Calculated properties

HfPtS2Se2 in Pm, Br substituting for Se (next to 2 Hf and 1 Pt), 1 in 8 by LAK → calculated highest occupied to lowest unoccupied eigenvalue gap 0.000 eV
ZrTiSi4 in Amm2, Sc substituting for Zr, 11.1% Sc by DFT-PBE → unit-cell edge length a 3.625 Å, unit cell dimension b 3.624 Å, lattice parameter c 14.24 Å, ⟨d⟩ from the doped site to its 10 NNs 2.796 Å, relative change in volume per atom -0.037 %
Al₂CTe(112̄0) slab in R3m, 9.1 Å thin film by DFT-PBEsol → mean nearest-neighbor separation 2.104 Å, film thickness (nucleus to nucleus) 8.451 Å, min. internuclear distance 1.855 Å
ZrPtSi₂(010) slab in Pmc2₁, 6.9 Å thin film by DFT-PBEsol → mean nearest-neighbor separation 2.506 Å, film thickness (nucleus to nucleus) 5.886 Å, min. internuclear distance 2.466 Å
ScZnAlO₄ in R3m by DFT-PBEsol → G_Hill 70.85 GPa, VRH Young's modulus 188.6 GPa, elastic stiffness constant C11 284.5 GPa, elastic stiffness constant C12 138.6 GPa, elastic stiffness constant C13 130.8 GPa
ordered InBr₀.₅I₀.₅(010) slab in Amm2, 9.3 Å thin film by DFT-HSE06 → calculated minimum vertical band gap 1.861 eV
Ti₂IrNiSi₂(100) slab in Pmn2₁, 5.6 Å thin film by DFT-r2SCAN → work function 4.54 eV
MoCuAl₄ in I4/mmm by WC → mean density of states in a window of roughly ±0.4 eV centred on E_F 0.176 states/eV per atom
β-gallium(II) sulfide in P6₃/mmc, free-standing 2D crystal, 1L by HSE06@PBE → calculated minimum vertical band gap 3.695 eV [expt.: bulk GaS (P63/mmc): smallest direct gap = 2.8 eV (298 K, approximate one-photon absorption edge)]
face-centered cubic gold by DFT-PBEsol → calculated E_g 0.00 eV [expt.: band gap = 0 eV (a metal, no gap)]
PdSeS in P212121, neutral S vacancy, 24-atom cell, from the pure elements by LAK (remark: doubtful: it includes the strain energy of another functional's geometry) → formation enthalpy 1.42 eV
GaAlO₃ in Cc by DFT-r2SCAN → unit-cell edge length a 9.835 Å, unit cell dimension b 5.595 Å, lattice parameter c 5.000 Å
CsKAg₄Cl₄IBr in Pm by HSE03 → calculated width of the largest electronic gap close to E_F 3.187 eV, calculated highest occupied to lowest unoccupied eigenvalue gap 3.187 eV
Pd₂Au₃Ag(100) slab in C2/m, 9.3 Å thin film by DFT-PBEsol → surface energy 1.22 J m-2
ordered Ta₀.₅Nb₀.₅Al₃ in P4/mmm, Zn at the Al position (Zn_Al) (next to 8 Al and 4 Ta), 4.17% Zn-doped by DFT-PBEsol → mean density of states in a window of roughly ±0.4 eV centred on E_F 0.194 states/eV per atom
TiWCo4 in P-6m2 by DFT-PBE → mean density of states in a window of roughly ±0.4 eV centred on E_F 1.490 states/eV per atom, spin polarisation near the Fermi level -6.17 %, maximum local spin moment 0.902 Bohr magnetons